First-principles data

When BaFe12O19 (P6_3/mmc) is calculated with PBEsol, harmonic, on the crystal relaxed again in that (remark: relaxed again to a volume 8% smaller than its ground state's; without LO-TO splitting), the highest optical phonon frequency at Γ is 621 1/cm. Experimentally, BaFe12O19 (M-type hexaferrite (magnetoplumbite), P63/mmc) has a highest zone-centre phonon of 720 cm⁻¹ (film, Raman scattering).

We ran PBE+D3 on PbBi2S4 (Pnma) and found that its cell volume per atom is 24.6 Å³/atom. In experiments on it, the volume is 24.86 Å³/atom (diffraction).

When alunite (KAl3(SO4)2(OH)6) is calculated with r2SCAN+rVV10, the sound velocity, longitudinal is 7.15 km s⁻¹, the transverse speed of sound is 4.44 km s⁻¹ and the Debye temperature θ_D is 684 K.

We ran BEEF-vdW on Cs2Ba3(P2O7)2 (P2_12_12_1) and found that its cell volume per atom is 18.7 Å³/atom. In experiments on it, the volume is 17.60 Å³/atom (296 K, diffraction).

We ran HSEsol on CsInTe2 (C2/c) and found that its theoretical lowest direct bandgap is 2.31 eV.

When W5B21 (P63/m) is calculated with revPBE+D3, the E_f is -0.27 eV per atom.

When Be3Mn4Si3O12S (P-43n) is calculated with B3LYP, the elastic stiffness constant C33 is 173 GPa, the elastic stiffness constant C44 is 57.9 GPa and the elastic stiffness constant C66 is 57.9 GPa.

When Pd(IO3)2 (Pbca) is calculated with optB86b-vdW, the a is 5.767 Å, the length of lattice vector b is 5.977 Å and the unit-cell parameter c is 15.136 Å. In experiments on it, a = 5.839, b = 6.037, c = 15.071 Å (293 K, diffraction, on the paper's own axes).

When CeRu4P12 (Im-3) is calculated with LAK, the μ_spin(Ce) is 0.00 Bohr magnetons.

When rock-salt LaP is calculated with PBE+D3, the E_f is -1.59 eV per atom. Measurements on it find a formation enthalpy of -72.2 kcal/mol (NaCl type).

We ran OFR2 on Mo3Sb7 (Im-3m) and found that its sound velocity, longitudinal is 4.76 km s⁻¹, its transverse speed of sound is 2.54 km s⁻¹ and its Debye temperature θ_D is 301 K. Measurements on Mo3Sb7 (Im-3m) find a Debye temperature of 283 K (polycrystal, calorimetric, relaxation calorimetry).

We ran PBE0 on triclinic CuWO4 (P-1) and found that its theoretical lowest direct bandgap is 4.44 eV.

When alpha-Sn is calculated with PBEsol, at 300 K with vibrations, on the crystal relaxed again in that, the cell volume per atom is 35.2 Å³/atom. When Sn (Fd-3m) is measured, the volume is 34.19 Å³/atom (diffraction).

When B1 HfC is calculated with GGA-PBEsol, the cell volume per atom is 12.2 Å³/atom.

We ran rev-vdW-DF2 on Sr2CdGe2OS6 (P-42_1m) and found that its cell volume per atom is 24.1 Å³/atom.

We ran vdW-DF3-opt2 on Hg3AsS4Br (P6_3mc) and found that its theoretical lowest direct bandgap is 1.57 eV.

We ran r2SCANh on Tl6SeI4 (P4/mnc) and found that its theoretical energy band gap is 2.34 eV. When it is measured, the band gap is 1.86 eV (tetragonal, direct).

We ran revPBE on NbPt3 (P2_1/m) and found that its a is 4.946 Å, its length of lattice vector b is 5.625 Å, its unit-cell parameter c is 9.430 Å and its unit-cell angle β is 100.67 °. Experimentally, NbPt3 (P21/m) has b = 5.537 Å (on the paper's own axes).

We ran BLYP on CsCl-type CsBr (Pm-3m) and found that its static dielectric constant κ is 12.2. Measurements on CsBr (Pm-3m) find a static permittivity of 6.38 (4.2 K).

When cubic CoO (Fm-3m) is calculated with vdW-DF3-opt2 (remark: the mean of the levels into which its lower symmetry splits it; the same as its TO mode, since it is a metal in this method), the LO(Γ) frequency is 362 1/cm. When it is measured, the zone-centre LO phonon is 552 cm⁻¹ (rock-salt, 298 K, IR reflectance).

We ran MS2 on SrFe2As2 (I4/mmm) (remark: without LO-TO splitting) and found that its highest optical phonon frequency at Γ is 268 1/cm. Measurements on it find a highest zone-centre phonon of 264 cm⁻¹ (tetragonal ThCr2Si2 type, 300 K, polarized Raman scattering).

When rock-salt TaN is calculated with r²SCAN, the cell volume per atom is 10.6 Å³/atom. Experimentally, TaN (P6/mmm) has a volume of 11.31 Å³/atom (diffraction).

When C40 VSi2 (P6_422) is calculated with RPBE, the sound velocity, longitudinal is 8.86 km s⁻¹, the transverse speed of sound is 5.59 km s⁻¹ and the Debye temperature θ_D is 779 K. In experiments on it, the longitudinal speed of sound is 8.76 km/s (by ultrasonic measurement), the transverse speed of sound is 5.54 km/s (by ultrasonic measurement) and the Debye temperature is 665 K (calorimetric, low-temperature specific heat).

We ran rev-vdW-DF2 on CeTe3 (Cmcm) and found that its a is 4.404 Å, its length of lattice vector b is 25.477 Å and its unit-cell parameter c is 4.410 Å. As measured, it has b = 26.02 Å (single crystal, X-ray diffraction, on the paper's own axes).

When cattierite (CoS2) is calculated with BEEF-vdW, the theoretical energy band gap is 0.00 eV. In the lab, CoS2 (Pa-3) shows a band gap of 0 eV (a metal, no gap).

When tetragonal TiRh is calculated with GGA-PBE, the μ_spin(Ti) is 0.00 Bohr magnetons.

We ran LAK on Ca3Fe2Si3O12 garnet and found that its cell volume per atom is 11.1 Å³/atom. Experimentally, Ca3Fe2Si3O12 (Ia-3d) has a volume of 10.96 Å³/atom (diffraction).

When Li3NiCoMnO6 (C2) is calculated with GGA-PBEsol (remark: in its own antiferromagnetic order), the magnetic moment per atom is 0.00 Bohr magnetons per atom.

We ran OFR2 on fcc Ca (Fm-3m) and found that its sound velocity, longitudinal is 4.48 km s⁻¹, its transverse speed of sound is 2.47 km s⁻¹ and its Debye temperature θ_D is 227 K. In experiments on it, the longitudinal speed of sound is 4180 m/s (α (Cu type, fcc)), the transverse speed of sound is 2.49 km/s and the Debye temperature is 230 K (fcc, 298 K, calorimetric).

We ran r2SCANh on Li2MoO3(TeO3) (P21/c) and found that its cell volume per atom is 12.1 Å³/atom. When Li2MoO3(TeO3) (P21/c) is measured, the volume is 12.17 Å³/atom (293 K, diffraction).

We ran GGA-PBE on CsCl-type TmCd (Pm-3m) and found that its cell volume per atom is 25.3 Å³/atom. As measured, it has a volume of 24.21 Å³/atom (diffraction).

When LaPO4 (P2_1/c) (structure from r2SCAN relaxation) is calculated with HISS, the theoretical energy band gap is 8.48 eV. As measured, it has a band gap of 8.7 eV.